{"formula": "Ca3VN3", "sg": "Cmcm", "xc": "DFT-HSE06", "calculated band gap [eV]": 1.89}
{"formula": "Tl2HgO2 (thallium mercury oxide)", "sg": "P21/c, monoclinic", "xc": "rev-vdW-DF2", "calculated band gap [eV]": 1.20}
{"formula": "orthorhombic AgCsCl2", "expt.": "band gap = 4.17 eV (powder, UV-vis absorption)", "xc": "DD-r2SCANH with spin-orbit coupling", "calculated band gap [eV]": 5.33}
{"formula": "PaRuSb (protactinium ruthenium antimonide)", "sg": "F-43m, cubic", "xc": "DFT-HSE06", "calculated band gap [eV]": 0.87}
{"formula": "Bi2PtO2Br4", "sg": "P21/m", "xc": "r2SCAN+rVV10", "calculated band gap [eV]": 1.11}
{"formula": "CsCuSe3 (cesium copper selenide)", "sg": "C2/c, monoclinic", "xc": "DFT-r2SCAN", "calculated band gap [eV]": 0.00}
{"formula": "Li6NI2Br", "sg": "I4/m, tetragonal", "xc": "DFT-HSE06", "calculated band gap [eV]": 3.54}
{"formula": "K2WO4 (potassium tungstate)", "sg": "C2/m, monoclinic", "xc": "DFT-HSE06", "calculated band gap [eV]": 6.20}
{"formula": "zinc-blende ZnS", "sg": "F-43m", "expt.": "band gap = 3.8 eV (zincblende, direct)", "xc": "G0W0 with spin-orbit coupling", "calculated band gap [eV]": 3.72}
{"formula": "cubic perovskite strontium zirconate", "xc": "DFT-HSE06", "calculated band gap [eV]": 4.87}
{"formula": "NbRb2OBr5", "sg": "I4mm, tetragonal", "xc": "GW (G0W0 from r2SCAN)", "calculated band gap [eV]": 3.68}
{"formula": "KSnP (potassium tin phosphide)", "sg": "P-3m1, trigonal", "xc": "r2SCAN+rVV10", "calculated band gap [eV]": 1.02}